Simulation summary

[HSE06 hybrid DFT] GaLi2BO4 (space group I-4): theoretical direct band gap = 6.75 eV
[r2SCAN meta-GGA] FeGe2As (space group I2_12_12_1): magnetization M = 0.00 μB per atom
[DFT (PBE)] SmZn (space group Pm-3m) (remark: 4f moments left out): magnetization M = 0.00 μB per atom; vs expt.: saturation moment per atom 0.035 μB (CsCl type)
[r2SCAN meta-GGA] TaUN2 (space group P-6m2): E_f = -1.37 eV per atom
[r2SCAN meta-GGA] BaZn2BiP (space group Pnma): crystallographic density D_x = 6.66 g cm⁻³, energy above the lowest-energy combination of other phases = 13 meV atom⁻¹, E_coh = 2.79 eV per atom
[r2SCAN meta-GGA] CrSeCl (space group R3m): E_f = -1.15 eV per atom
[r²SCAN+rVV10] WTa3Te2 (space group Pmma): E_f = -0.16 eV per atom
[r2SCAN meta-GGA] OsSrKO4 (space group P4/nmm): maximum on-site magnetic moment = 1.05 μB, saturation magnetization = 0.00 T, energy of the lowest non-ferromagnetic order relative to the ferromagnetic state = -165 meV per magnetic atom
[DFT (PBE)] WTa2CuS6 (space group Cc): average volume per atom = 18.6 Å3/atom
[r2SCAN meta-GGA] CrH3 (space group R-3c): E_f = 0.09 eV per atom
[r2SCAN meta-GGA] MoSi2-type Al2Os, without spin polarization: theoretical energy band gap = 0.46 eV
[HSE06 hybrid DFT] cubic double perovskite RuYBa2O6: E_f = -2.56 eV per atom
[r2SCAN meta-GGA] Co2Ti3H2 (space group I4/mmm): average volume per atom = 10.6 Å3/atom
[DFT (PBE)] UPa2Th2 (space group C2/m): average volume per atom = 27.0 Å3/atom
[r²SCAN+rVV10] K3Na3Tl2Br8 (space group R-3m): fraction of thallium s states at the valence band edge = 40 %
[r2SCAN meta-GGA] Pd2NaH2 (space group P-3m1): energy above the lowest-energy combination of other phases = 40 meV atom⁻¹, density of states at the Fermi energy = 0.20 per eV per atom
[r²SCAN+U] W2FeNaO8 (space group P2/c): magnetization M = 0.00 μB per atom
[r2SCAN meta-GGA] Be3CoB2 (space group P6/mmm): theoretical energy band gap = 0.00 eV
[HSE06 hybrid DFT] CuYLi2As2 (space group P3m1): theoretical direct band gap = 1.58 eV
[r2SCAN meta-GGA] BeH2 (space group I-4m2): E_f = -0.08 eV per atom; vs expt.: BeH2 (phase not stated): formation enthalpy -19 kJ/mol (298 K)
[r²SCAN+U] MoGa3O6 (space group P2_1/m): maximum on-site magnetic moment = 1.69 μB, saturation magnetization = 0.00 T, energy of the lowest non-ferromagnetic order relative to the ferromagnetic state = -101 meV per magnetic atom
[r²SCAN+U] Mn2LiO4 (space group Pmc2_1): E_f = -2.03 eV per atom; vs expt.: Mn2LiO4 (Fd-3m): formation enthalpy -1381 kJ/mol (298 K)
[r²SCAN+rVV10] KLaS2 (space group R-3m): theoretical direct band gap = 3.19 eV
[HSEsol] GaRbF4 (space group P4/mbm): theoretical energy band gap = 8.01 eV
[an optimally tuned hybrid with spin-orbit coupling] BiAgCs2Br6 double perovskite: theoretical energy band gap = 2.63 eV; vs expt.: band gap 2.19 eV (elpasolite (double perovskite), powder, indirect)
[r2SCAN meta-GGA] TcAlSi (space group Fdd2): average volume per atom = 13.3 Å3/atom
[r²SCAN+U] MnCo2O4 (space group Imma): E_f = -1.56 eV per atom
[DFT (PBE)] ZnF2 (space group I-42d): crystallographic density D_x = 2.32 g cm⁻³, energy above the lowest-energy combination of other phases = 89 meV atom⁻¹, E_coh = 3.35 eV per atom; vs expt.: ZnF2 (P42/mnm): cohesive energy 3.539 eV per atom; ZnF2 (rutile, P42/mnm): density 4.95 g/cm³ (296 K, X-ray density)
[r2SCAN meta-GGA] Sm2Sr5O8 (space group P-3m1): crystallographic density D_x = 5.56 g cm⁻³, energy above the lowest-energy combination of other phases = 83 meV atom⁻¹
[r2SCAN meta-GGA] HfFeN2 (space group R-3m): maximum on-site magnetic moment = 3.52 μB, saturation magnetization = 0.00 T, absolute value of the spin polarization at E_F = 0.0 %, energy of the lowest non-ferromagnetic order relative to the ferromagnetic state = -35 meV per magnetic atom
[r2SCAN meta-GGA] Nb2Pu5O12 (space group C2/m): crystallographic density D_x = 9.70 g cm⁻³, E_coh = 6.64 eV per atom, density of states at the Fermi energy = 0.47 per eV per atom
[r2SCAN meta-GGA] Eu2SiSe4 (space group P21) (remark: the magnetic order is undecided): maximum on-site magnetic moment = 6.91 μB, saturation magnetization = 0.85 T, energy of the lowest non-ferromagnetic order relative to the ferromagnetic state = 1 meV per magnetic atom